At the LDA level, MnFe2Ni5 in No. 21 (+3% isotropic strain within the (001) plane) shows a magnetic moment of 1.43 μB/atom. According to PET-OMat-S (machine-learned potential), MnFe2Ni9 in No. 65 has a shear modulus (Hill average) of 93.84 GPa and a Young's modulus (Hill average) of 238.3 GPa. At the optB88-vdW level, Cu2NiAl in Fm-3m shows a density of states within about 0.2 eV of the Fermi level of 0.413 states/eV per atom and a mean Fermi velocity of 7.992 10⁵ m/s. At the PBE level, a sheet of HfSSe shows an electron affinity of 4.96 eV. At the MACE-MPA-0 (machine-learned potential) level, YPb2NbO6 in No. 38 shows a formation energy of -2.39 eV/atom. At the HSE06 level, ZrTi3CrN5 in No. 107 shows a largest spin moment on one atom of 2.453 μB. At the PBEsol level, Zn2STe in No. 115 (remark: without LO-TO splitting) shows a highest zone-center phonon of 266 cm-1. According to PBEsol, SrCaTa2O6 in No. 121 (-1.5% isotropic strain within the (110) plane) has a lattice constant a of 5.570 Å, a lattice constant c of 7.927 Å, a density of 7.909 g/cm³, a mean distance to the nearest neighbour of 2.102 Å, a shortest distance from Ta to its first shell of neighbours of 1.981 Å and a longest distance from Ta to its first shell of neighbours of 2.027 Å. At the PBE+D3(BJ) level, HfSnS4 in C2/m shows a computed band gap of 0.00 eV. At the LDA level, face-centered cubic titanium shows a bulk modulus of 125 GPa. Experimentally, Ti (hcp, P63/mmc) has a bulk modulus of 110 GPa. According to HSE06@PBE, WMoS2Se2 in No. 156 (+2% equibiaxial strain in (0001), other strain components zero) has a computed band gap of 0.72 eV. Measurements on WMoS2Se2 (alloy, P63/mmc) find an optical gap of 1.74 eV (nanostructure, UV-Vis absorbance). According to PBEsol, Na2CdPbO4 in No. 119 (at a pressure of 3 GPa) has a lattice constant a of 4.610 Å, a lattice constant c of 9.460 Å, a density of 7.098 g/cm³ and a mean distance to the nearest neighbour of 2.215 Å.